First-principles data

According to LDA, trigonal PtSe$_{2}$Te$_{2}$V [P3m1] has a magnetic moment per atom of 0.2 μB/atom. According to EAM (force field), Co<sub>2</sub>AgAu [P-6m2] (+1.5% uniaxial strain along [1-100]) has a strain energy of 1.289 meV atom⁻¹ and a uniaxial tensile stress (negative in compression) of 1.935 GPa. According to PET-OMAD-S (machine-learned potential), B<sub>3</sub>NP<sub>2</sub> [Imm2] has a θ<sub>D</sub> from elastic constants of 1126 K. According to GGA-PBEsol, ZrNbN<sub>2</sub> [P-6m2] (+1% biaxial strain in the (0001) plane) has a minimum optical phonon frequency ω<sub>min</sub> at the Γ point (imaginary modes negative) of 157.9 cm-1. At the revPBE level, AlCoO<sub>3</sub> [Pm-3m] shows an average DOS within approximately ±0.2 eV of the Fermi level of 0.666 states/eV per atom, a spin polarization ratio near the Fermi energy of -63.15 % and a highest spin magnetic moment among all atomic sites of 0.605 Bohr magnetons. At the SCAN level, SiO<sub>2</sub> (silica) [I-4m2] shows a calculated bandgap energy of 6.5 eV. In the lab, SiO2 (amorphous) shows a band gap of 8.9 eV (approximate). According to r²SCAN, VSnS<sub>4</sub> [P2/m] (+1.6% uniaxial strain along [001]) has a magnetic moment per atom of 0.2 μB/atom. At the PBE+D3(BJ) level, Ti<sub>2</sub>SiTe<sub>6</sub> [C2/m] shows a V/N of 26 Å^3/atom. According to WC, WMoSi4 [I41/amd] has a calculated bandgap energy of 0.0 eV. According to GGA-PBEsol, Ba<sub>2</sub>ZrTiO<sub>6</sub> [Pmm2] (-3% biaxial strain in the (001) plane, other dimensions held) (remark: doubtful) has a CBM effective mass of 0.85 m_0. According to PET-OMat-S (machine-learned potential), PtFe [Pm-3m] (on the lattice of CoFe) (remark: without LO-TO splitting) has a maximum zone-center phonon frequency (no LO-TO splitting) of 305 cm-1. At the SCAN level, HfWO<sub>4</sub> [P4/mmm] shows an average DOS within approximately ±0.2 eV of the Fermi level of 0.621 states/eV per atom. According to SevenNet-0 (machine-learned potential), TaAl [P4/mmm] has a compression modulus of 184 GPa. According to EDIP (force field), 21R-SiC [R3m] (+0.5% biaxial strain in the (11-20) plane) has a strain energy of 0.792 meV atom⁻¹ and a direction-averaged in-plane stress σ<sub>ip</sub> (positive for tension) of 2.437 GPa. At the GGA-PBE level, a sheet of Ga2SeS shows a cell parameter a of 3.720 angstrom, a b-axis lattice constant of 6.435 angstrom, a mean distance to the closest neighbouring atom of 2.395 angstrom, a geometric thickness (center to center of the outermost atoms) of 4.916 angstrom, a distance from selenium to the closest atom in its first coordination shell of 2.478 angstrom and a maximum first-shell Se–neighbour separation r<sub>max</sub> of 2.490 angstrom. At the GGA-PBEsol level, ordered Mg<sub>0.4</sub>Zn<sub>0.6</sub>S [R3m] shows a hole effective mass (harmonic mean over directions) of 0.513 m_0. According to GGA-PBEsol, Zr3Fe4Sb2 [P-62m] (at 1.5 GPa) has a V/N of 16 Å^3/atom. At the EAM (force field) level, Ta (tantalum) [Fm-3m] (remark: doubtful: the cell is unstable against strain in DFT) shows a second-order elastic constant C<sub>11</sub> of 71.28 GPa, a second-order elastic constant C<sub>12</sub> of 148.3 GPa and a second-order elastic constant C<sub>44</sub> of 69.47 GPa. According to LDA, HfTi<sub>2</sub>VO<sub>8</sub> [Cmmm] (+1.6% biaxial strain in the (010) plane) has a magnetic moment per atom of 0.1 μB/atom. According to r2SCAN+D4, CuGaSiO4 [Cc] has a V/N of 11 Å^3/atom. According to GGA-PBE, AuAlPBr [R3m] (remark: doubtful: it includes the strain energy of another functional's geometry) has an E<sub>form</sub> of -0.2 eV/atom. According to GGA-PBE, ordered Hf<sub>0.5</sub>Ti<sub>0.5</sub>O<sub>2</sub> [Pnc2] (-1.2% biaxial strain in the (001) plane) has a V/N of 11 Å^3/atom. At the LAK level, InGaSe3 [R3c] (remark: doubtful: it includes the strain energy of another functional's geometry) shows an E<sub>form</sub> of -0.5 eV/atom. At the GGA-PBE level, β-germanium nitride [P6<sub>3</sub>/m] (started as P63) shows a minimum optical phonon frequency ω<sub>min</sub> at the Γ point (imaginary modes negative) of 105.4 cm-1, an orientationally averaged electronic relative permittivity ε<sub>r</sub>,∞ of 5.206 and a long-wavelength refractive index n<sub>∞</sub> averaged over polarisation directions of 2.282. As measured, Ge3N4 (Fd-3m) has a refractive index of 2.4 (Brillouin scattering combined with laser ultrasonics). According to GGA-PBEsol, In<sub>2</sub>Ga<sub>2</sub>Al<sub>3</sub>P<sub>7</sub> [I-4m2] (-3% uniaxial strain along [001], other dimensions held) has a calculated minimum direct band gap of 1.348 eV. According to PW91+U, InFe<sub>3</sub>O<sub>6</sub> [R3] (+3% biaxial strain in the (0001) plane) has a magnetic moment per atom of 0.5 μB/atom. At the GGA-PBEsol level, YAlO<sub>3</sub> (yttrium orthoaluminate) [R-3c] (+1.5% biaxial strain in the (0001) plane) shows a cell parameter a of 5.335 angstrom, a c of 12.50 angstrom, a crystallographic density D<sub>x</sub> of 5.297 g/cm^3, a mean distance to the closest neighbouring atom of 1.975 angstrom, a distance from oxygen to the closest atom in its first coordination shell of 1.906 angstrom and a maximum first-shell O–neighbour separation r<sub>max</sub> of 1.906 angstrom. In the lab, unstrained YAlO3 (perovskite, Pnma) shows a density of 5.37 g/cm³ (single crystal). According to vdW-DF, YNi<sub>2</sub>P<sub>2</sub> [I4/mmm] has a V/N of 15 Å^3/atom. According to LDA, CoCu<sub>3</sub> [P4/mmm] has a V/N of 11 Å^3/atom. At the WC level, MgSiO<sub>3</sub> (magnesium metasilicate) [R32] (remark: without LO-TO splitting) shows a maximum zone-center phonon frequency (no LO-TO splitting) of 818 cm-1. Experimentally, MgSiO3 (R-3) has a highest zone-centre phonon of 802 cm⁻¹ (powder, 293 K, Raman spectroscopy). At the HSE level, HgCd<sub>2</sub>S<sub>2</sub>Se [P3m1] (-2.4% biaxial strain in the (0001) plane, other dimensions held) shows a calculated minimum direct band gap of 1.237 eV. According to SevenNet-0 (machine-learned potential), In<sub>4</sub>Al<sub>2</sub>NSb<sub>5</sub> [P3m1] has an E<sub>form</sub> of 0.1 eV/atom.